First-principles data

r2SCAN run on stannite-type CZTSe, +2% isotropic strain within the (110) plane (remark: without LO-TO splitting) finished: highest phonon wavenumber at q = 0 (without LO–TO splitting) = 222 cm-1 [experiment: unstrained Cu2ZnSnSe4 (I-4): highest zone-centre phonon = 236 cm⁻¹ (powder, Raman)]
HSE06 run on TiMoSi2C4 [P3m1], at 8 GPa (remark: without LO-TO splitting) finished: highest phonon wavenumber at q = 0 (without LO–TO splitting) = 834 cm-1
PBEsol run on Zn4InGaO7 [P63/mmc] (remark: without LO-TO splitting) finished: highest phonon wavenumber at q = 0 (without LO–TO splitting) = 618 cm-1
PBEsol run on TiIn2F6 [C2/m], under +1.5% shear between [001] and [010] (remark: without LO-TO splitting) finished: highest phonon wavenumber at q = 0 (without LO–TO splitting) = 574 cm-1
rVV10 run on Bi2Pb2STe4 [R3m] (remark: without LO-TO splitting) finished: highest phonon wavenumber at q = 0 (without LO–TO splitting) = 185 cm-1
PBEsol run on Ni2RuFeY4 [I4/mmm], -0.75% isotropic strain within the (110) plane (remark: without LO-TO splitting) finished: highest phonon wavenumber at q = 0 (without LO–TO splitting) = 222 cm-1
PET-OMat-S (machine-learned potential) run on ZnAg2SiTe4 [I-4] (remark: without LO-TO splitting) finished: highest phonon wavenumber at q = 0 (without LO–TO splitting) = 321 cm-1
r2SCAN run on Al5N2P3 [Imm2], with the lattice vectors of Al5N2As3 (remark: without LO-TO splitting) finished: highest phonon wavenumber at q = 0 (without LO–TO splitting) = 663 cm-1
r2SCAN run on In4NAs2Bi [I-4] (remark: without LO-TO splitting) finished: highest phonon wavenumber at q = 0 (without LO–TO splitting) = 449 cm-1
r2SCAN run on ordered Sc0.8Al0.2N [I4/m] (remark: without LO-TO splitting) finished: highest phonon wavenumber at q = 0 (without LO–TO splitting) = 610 cm-1
PBEsol run on ordered Mg0.25Cd0.5Hg0.25Se [I-42m] (remark: without LO-TO splitting) finished: highest phonon wavenumber at q = 0 (without LO–TO splitting) = 279 cm-1
MACE-MPA-0 (machine-learned potential) run on lead metaniobate (PbNb2O6) [C2/m], -1.5% isotropic strain within the (001) plane (remark: without LO-TO splitting) finished: highest phonon wavenumber at q = 0 (without LO–TO splitting) = 794 cm-1
SevenNet-l3i5 (machine-learned potential) run on Mo3Ta2C2N3 [P3m1] (remark: without LO-TO splitting) finished: highest phonon wavenumber at q = 0 (without LO–TO splitting) = 670 cm-1
PBEsol run on AlCuPdIr [F-43m], uniaxial [110] strain of +1% (remark: without LO-TO splitting) finished: highest phonon wavenumber at q = 0 (without LO–TO splitting) = 303 cm-1
PBEsol run on ordered MgSe0.5Te0.5 [I-42d], +1.5% isotropic strain within the (100) plane (remark: without LO-TO splitting) finished: highest phonon wavenumber at q = 0 (without LO–TO splitting) = 300 cm-1
r2SCAN run on In2AlGaP3As [Cm], +1% biaxial strain in the (010) plane, other dimensions held (remark: without LO-TO splitting) finished: highest phonon wavenumber at q = 0 (without LO–TO splitting) = 389 cm-1
r2SCAN run on Y2In3Ga3N8 [P3m1] (remark: without LO-TO splitting) finished: highest phonon wavenumber at q = 0 (without LO–TO splitting) = 720 cm-1
PBEsol run on MgPdYGe2 [I-4m2] (remark: without LO-TO splitting) finished: highest phonon wavenumber at q = 0 (without LO–TO splitting) = 309 cm-1
r2SCAN run on ULi3O4 [I4/mmm], under uniaxial strain of +3% in the [100] direction, other dimensions fixed (remark: doubtful; without LO-TO splitting) finished: highest phonon wavenumber at q = 0 (without LO–TO splitting) = 607 cm-1
HISS run on AlY3O [Pm-3m] (remark: without LO-TO splitting) finished: highest phonon wavenumber at q = 0 (without LO–TO splitting) = 420 cm-1
MACE-MPA-0 (machine-learned potential) run on CuGeNO [Pmmn] (remark: doubtful: it relaxed to a cell whose proportions differ from the given one's by over 8%; without LO-TO splitting) finished: highest phonon wavenumber at q = 0 (without LO–TO splitting) = 854 cm-1
PBEsol run on MgHg2Te3 [Cmc21] (remark: without LO-TO splitting) finished: highest phonon wavenumber at q = 0 (without LO–TO splitting) = 245 cm-1
PBEsol run on MnCr2 [Cmcm] (remark: without LO-TO splitting) finished: highest phonon wavenumber at q = 0 (without LO–TO splitting) = 336 cm-1
r2SCAN run on Zn4Ni3Hf [I4/mmm] (remark: without LO-TO splitting) finished: highest phonon wavenumber at q = 0 (without LO–TO splitting) = 275 cm-1